DFT results

| compound | space group | system | functional | remark | result | measured |
|---|---|---|---|---|---|---|
| RhCo intermetallic | P-6m2 | (11-20) surface plane, film thickness 3.9 Å | SevenNet-l3i5 (machine-learned potential) | - | surface energy 2.2 J/m2 | - |
| TaNb3AsP3 | Cm | (010) surface, 5.0 Å film | DFT-PBEsol | - | surface energy 2.9 J/m2 | - |
| Na3OCl | Pm-3m | - | DFT (LDA) | - | hole mass (harmonic mean over directions) 1.534 m_e | - |
| BaPtSi (barium platinum silicide) | - | thin film exposing the (001) face, film thickness ~10 Å, plane indexed on the ordered lattice, Ag replacing the outermost Pt atoms | DFT-PBE | - | density of states within about 0.2 eV of the Fermi level 0.463 states/eV per atom | - |
| SiC | P3m1 | - | Tersoff (force field) | - | volume 11 Å³/atom | SiC (R3m): volume 10.35 Å³/atom (diffraction) |
| copper indium phosphorus selenide | P-31c | 2D sheet, 2 monolayers | PBE+D3(BJ) | - | computed band gap 0.8 eV | - |
| (1 0 0) alpha-cristobalite silicon(IV) oxide surface | - | film thickness 5.0 Å | DFT-HSE06 | - | computed smallest direct gap 7.565 eV | bulk SiO2 (P42/mnm): optical gap 8.75 eV (single crystal, 290 K, optical absorption threshold) |
| Si5CGe4 | Imm2 | - | DFT-r2SCAN | doubtful: it includes the strain energy of another functional's geometry | formation energy 0.1 eV/atom | - |
| BaSrTi2O6 | I4mm | neutral Ba vacancy, 40-atom cell, from the pure elements | optB88-vdW | doubtful: it includes the strain energy of another functional's geometry | formation energy 9.4 eV | - |
| Al2O3 | R-3 | N substituting for O, 1 in 24 | DFT-PBE | - | substitution energy 5.5 eV | - |
| LaIrSi3 (lanthanum iridium silicide) | I4mm | - | DFT-r2SCAN | - | lattice constant a 4.287 Å; lattice constant c 9.871 Å | a = 4.278, c = 9.831 Å (BaNiSn3 type, powder x-ray diffraction) |
| Sc2AlN3 (scandium aluminum nitride) | Immm | (0 0 1) surface plane, film thickness 13.9 Å | DFT-PBE | - | electron affinity 2.7 eV | - |
| HfTeS2 | P2_1/m | neutral tellurium vacancy, 32-atom supercell, elemental reference states | DFT-PBE | doubtful: it includes the strain energy of another functional's geometry | formation energy -0.5 eV | - |
| CuPt intermetallic | P4/mmm | (1 1 0) surface plane, film thickness 3.9 Å | PET-OMat-S (machine-learned potential) | - | surface energy 1.8 J/m2 | - |
| GaCCl | P-3m1 | 2D sheet, 1L nanosheet | optB88-vdW | - | density of states within about 0.2 eV of the Fermi level 0.122 states/eV per atom | - |
| (1 0 0) ordered Sn0.5Si0.5O2 surface | P-42_1m | film thickness 8.9 Å | HSE06@PBE | - | computed smallest direct gap 3.673 eV | - |
| (11-20) Cd3S2Se surface | P-3m1 | film thickness 5.8 Å | DFT-r2SCAN | - | density of states within about 0.2 eV of the Fermi level 0.249 states/eV per atom | - |
| ordered SnS1.25Se0.75 | R3m | - | DFT-r2SCAN | - | formation energy -0.5 eV/atom | - |
| Pt2Si | I4/mmm | Sb substituting for Si, 1 in 8 | DFT-PBE | doubtful: it includes the strain energy of another functional's geometry | substitution energy 2.3 eV | - |
| Pd5PtGe3 | Amm2 | (010) surface, 17.3 Å film | DFT-PBEsol | - | density of states within about 0.2 eV of the Fermi level 0.266 states/eV per atom | - |
| SnSi5 (tin silicide) | P-3m1 | substitutional indium impurity at the silicon site (site 4 of 5), site fraction 1/30 | DFT-PBEsol | - | density of states within about 0.4 eV of the Fermi level 0.138 states/eV per atom | - |
| Sc2In2AlGaN6 | Pm | - | MACE-MPA-0+D3(BJ) (machine-learned potential) | - | shear modulus (Hill average) 114.4 GPa; Young's modulus (Hill average) 291.3 GPa; highest zone-centre vibration of the computed cell 615.8 cm⁻¹; energy of mixing from ScInGaN3 and ScInAlN3 in the P21/m structure -0.534 meV/atom; Poisson's ratio (Hill average) 0.273; longitudinal speed of sound in a polycrystal 7.593 km/s | - |
| K2Sb2ZrS6 | P-3 | neutral antimony vacancy, 33-site supercell | DFT-r2SCAN | doubtful | net spin moment of the cell 1 μB | - |
| Ti2MoAl intermetallic | Fm-3m | neutral aluminum vacancy, 32-atom supercell, elemental reference states | DFT-PBEsol | - | formation energy 3.0 eV | - |